First-principles data

PBE run on C1 N1 Ta2 Ti2 (Cmm2), (2+2) SL finished: average distance from C to its 6 nearest neighbors = 2.137 Å
PET-OMat-S (machine-learned potential) run on Ge1 Si4 Sn1 (I-4m2), (1+1) SL finished: compression modulus = 70 GPa
r²SCAN run on GeSc2Se2Te2, sheet (remark: doubtful) finished: ionization potential = 5.41 eV
GW (G0W0@PBE) run on ZrSnS4 (P3m1) finished: calculated band gap = 1.74 eV
GLLB-SC run on Se1 Te7 W4 (Pm) finished: hole effective mass (harmonic mean over directions) = 0.480 m₀
r²SCAN run on Co1 Fe1 Mn1 Ni2 (Pc), (2+2) SL finished: net magnetic moment μ = 1.92 μB/atom
SevenNet-0 (machine-learned potential) run on Cd2 Mg1 O4 Zn1 (P4/mmm), (1+1) SL finished: Hill-averaged shear modulus GH = 49.30 GPa, E_VRH = 133.5 GPa, second-order elastic constant C11 = 203.6 GPa, second-order elastic constant C12 = 127.2 GPa, second-order elastic constant C13 = 125.7 GPa, second-order elastic constant C33 = 205.9 GPa
PET-MAD-S 1.6 (machine-learned potential) run on B1 In1 Sb2 (P-4m2) finished: cell volume per atom = 25.6 Å³ per atom
PBE0@PBE run on As1 Ca4 O1 P1 (I4mm), (1+1) SL finished: calculated band gap = 2.83 eV
PBEsol+SOC run on C2 Hf1 Zr1 (C2/m) finished: near-Fermi-level density of states (DOS, window half-width ≈ 0.4 eV) = 0.152 states/eV per atom
HSE06@PBE run on tungsten disulfide, atomically thin sheet, 180°-twisted bilayer, S-on-W stacking finished: calculated band gap = 1.88 eV
PBE run on Bi2 Ca1 Mg2 (P-3m1) finished: cell volume per atom = 30.7 Å³ per atom; vs observed: volume = 29.76 Å³/atom (diffraction)
PBEsol run on Hf2ZrTiO8 (P-4m2), 1 + 1 superlattice finished: cell volume per atom = 10.6 Å³ per atom
TPSS run on O6 Ru1 Sr2 Ti1 (P4/mmm) (remark: doubtful) finished: net magnetic moment μ = 0.03 μB/atom
PBE run on Co3 Ge2 (P-6m2) finished: net magnetic moment μ = 0.39 μB/atom
PBE+D3(BJ) run on Bi1 S3 Sb1, atomically thin sheet, 2L, parallel orientation, S eclipsing S finished: lattice parameter a = 3.931 Å, average nearest-neighbor distance = 2.733 Å, out-of-plane distance between the outermost atoms = 16.64 Å, center-to-center interlayer distance = 10.06 Å